In the lab, Te (P3121) shows a C44 of 31.4 GPa (trigonal, adiabatic), a Poisson's ratio of 0.33 (hexagonal), a longitudinal speed of sound of 2610 m/s, or 2.61 km/s (hexagonal, 293 K), a transverse speed of sound of 1.41 km/s (polycrystal, 98% dense, ultrasonic pulse-echo) and a Debye temperature of 153 K (low-temperature value). With optB88-vdW, we obtain for trigonal Te an elastic tensor component C44 of 33.80 GPa, a Poisson's ratio (Hill) of 0.243, a polycrystalline longitudinal elastic wave velocity vl of 2.865 km/s, a transverse acoustic velocity vT in polycrystalline form of 1.669 km/s and a Debye temperature (elastic) of 169.0 K.

With PBE, we obtain for Sn2P (I41/amd) an electronic DOS in a window of about ±0.2 eV centered on the Fermi energy of 0.368 states/eV per atom.

With PBE, we obtain for Ga3Al3As4P2 (Cm) a hole effective mass (harmonic mean over directions) of 0.191 m₀.

With LAK, we obtain for W3HfC2 (P63/mmc) (+2% isotropic strain within the (0001) plane) an electronic DOS in a window of about ±0.4 eV centered on the Fermi energy of 0.693 states/eV per atom.

Calculations on HgKRbO2 (I4mm) (uniaxial strain ∥ [001]: -2.4%) with PET-OMAD-S+D3(BJ) (machine-learned potential) yield an energy relative to the unstrained structure of 2.849 meV per atom and a uniaxial stress (+ tensile, − compressive) of -1.823 GPa.

Calculations on Ti2FeMnO6 (R3) with RPBE (remark: not the ground state) yield an electronic DOS in a window of about ±0.2 eV centered on the Fermi energy of 0.392 states/eV per atom, a spin polarization around the Fermi energy of -77.87 % and a maximum local spin moment of 4.220 μ_B.

With PBE, we obtain for Zr2Sr2OSe5 (Amm2) (pressurized to 1.5 GPa) a calculated electronic band gap of 0.15 eV.

Calculations on ordered Ga0.6Al0.4Sb (C2) with PBE yield a hole effective mass (harmonic mean over directions) of 0.057 m₀.

Calculations on Mo3TiS5Te3 (P3m1) with PBE (remark: doubtful: it includes the strain energy of another functional's geometry) yield a ΔEf of -0.65 eV atom⁻¹.

With PBE0, we obtain for Al3Sc2BN6 (Cm) a calculated lowest direct bandgap of 5.000 eV.

With HSE06@PBE, we obtain for InYN2 (R-3m) (pressurized to 3 GPa) a calculated lowest direct bandgap of 3.214 eV.

Calculations on NbLaBa2O6 (C2/m) with PBE+D3(BJ) yield a calculated lowest direct bandgap of 3.284 eV.

Calculations on ordered InP0.5As0.5 (Pm) with GFN1-xTB (tight binding) yield a lowest zone-center optical phonon frequency (negative if imaginary) of 11.12 cm-1.

With SevenNet-0+D3(BJ) (machine-learned potential), we obtain for ordered MoSe1.5Te0.5 (P3m1) (+1.2% isotropic strain within the (0001) plane) an energy relative to the unstrained structure of 3.639 meV per atom and a mean in-plane normal stress in the tension-positive convention of 2.250 GPa.

Calculations on Ti3TaSi4 (Pmmm) (uniaxial strain ∥ [100]: -1.5%) with PBEsol yield a length of lattice vector a of 3.501 angstrom, a b-axis lattice constant of 4.323 angstrom, a length of lattice vector c of 7.618 angstrom, a volumetric mass density of 6.292 g/cm³, a mean nearest-neighbour distance of 2.579 angstrom and a minimum distance from Si to its nearest neighbors of 2.559 angstrom.

Calculations on HfSi5N8 (Pm) with AM05 yield an electron band mass of 0.92 m₀.

With PBEsol, we obtain for NiCu2 (Fm-3m) (remark: without LO-TO splitting) an ω_max(Γ) of 289 cm-1.

Experimentally, Li3AsO4 (Pmn21) has a = 6.276 Å (powder X-ray diffraction, on the paper's own axes). Experimentally, unstrained Li3AsO4 (orthorhombic, Pmn21) has a density of 3.07 g/cm³ (288 K). With PBEsol, we obtain for low-temperature Li3AsO4 (uniaxial strain ∥ [001]: -1.2%) a length of lattice vector a of 6.301 angstrom, a b-axis lattice constant of 5.412 angstrom, a length of lattice vector c of 4.910 angstrom, a volumetric mass density of 3.168 g/cm³, a mean nearest-neighbour distance of 1.805 angstrom and a minimum distance from As to its nearest neighbors of 1.722 angstrom.

With PBE, we obtain for ordered ZnSe0.5S0.25Te0.25 (Pm) ((010) in-plane biaxial strain of +1.5%, no out-of-plane cell relaxation) a calculated lowest direct bandgap of 0.683 eV.

Calculations on NbPBr (P-6m2) (+0.75% isotropic strain within the (0001) plane) with PBE+D3(BJ) yield an out-of-plane strain normal to (0001) of -0.496 %.

Calculations on GeF2 (Pnma) ((010) in-plane biaxial strain of +3%, no out-of-plane cell relaxation) with PBE+D3(BJ) yield a mean nearest-neighbour distance of 1.897 angstrom, a minimum distance from Ge to its nearest neighbors of 1.847 angstrom and a d_max from Ge to its first coordination shell of 1.999 angstrom.

Measurements on unstrained Ba2ZrTiO6 (alloy, Pm-3m) find a band gap of 3.3 eV (diffuse reflectance). With PBE+U, we obtain for Ba2ZrTiO6 (P4/mmm) (-2.4% biaxial strain in the (100) plane, other dimensions held) a calculated electronic band gap of 2.67 eV.

When unstrained GeBi4Te7 (layered, alternating Bi2Te3 quintuple and GeBi2Te4 septuple layers, PbBi4Te7 type, P-3m1) is measured, the band gap is 0.17 eV (single crystal, 23 K, ARPES). Calculations on GeBi4Te7 (P-3m1) (applied [11-20]–[1-100] shear of +6.75%) with HSE06 (remark: doubtful: the step to a band edge, which was taken from another method's bands, may not hold here) yield a calculated electronic band gap of 0.42 eV.

Calculations on PtPdTe4 (P21/c) (+2.4% uniaxial strain along [001], other dimensions held) with PET-OMAD-S (machine-learned potential) yield an energy relative to the unstrained structure of 4.665 meV per atom and a uniaxial stress (+ tensile, − compressive) of 2.543 GPa.

Calculations on ordered Ta3Ga0.5Al0.5 (Pm-3) with PET-OMat-S (machine-learned potential) yield a ΔEf of -0.12 eV atom⁻¹.

Calculations on Nb2BiPS4 (P-3m1) with PBE yield an electronic DOS in a window of about ±0.2 eV centered on the Fermi energy of 0.311 states/eV per atom.

Calculations on BiCuNa2F6 (P4/mmm) with PBEsol yield an electronic DOS in a window of about ±0.2 eV centered on the Fermi energy of 0.111 states/eV per atom.

With PBE+SOC, we obtain for Ba3SiS (P3m1) (pressurized to 2 GPa) a cell volume per atom of 35.4 Å^3/atom.

With LDA, we obtain for L12 Ni3Ge (remark: doubtful) an electronic DOS in a window of about ±0.2 eV centered on the Fermi energy of 0.449 states/eV per atom.

With PET-OMat-S (machine-learned potential), we obtain for Ni5Pd2PtSi8 (Pm) a lowest zone-center optical phonon frequency (negative if imaginary) of 75.08 cm-1.

Calculations on Al3Pt2 (P-3m1) with r²SCAN yield a cell volume per atom of 15.9 Å^3/atom.

As measured, unstrained InSb (zinc blende, F-43m) has a highest zone-centre phonon of 180 cm⁻¹ (Raman spectroscopy). Calculations on zincblende InSb (F-43m) (+1.5% isotropic strain within the (001) plane) with PBEsol (remark: without LO-TO splitting) yield an ω_max(Γ) of 173 cm-1.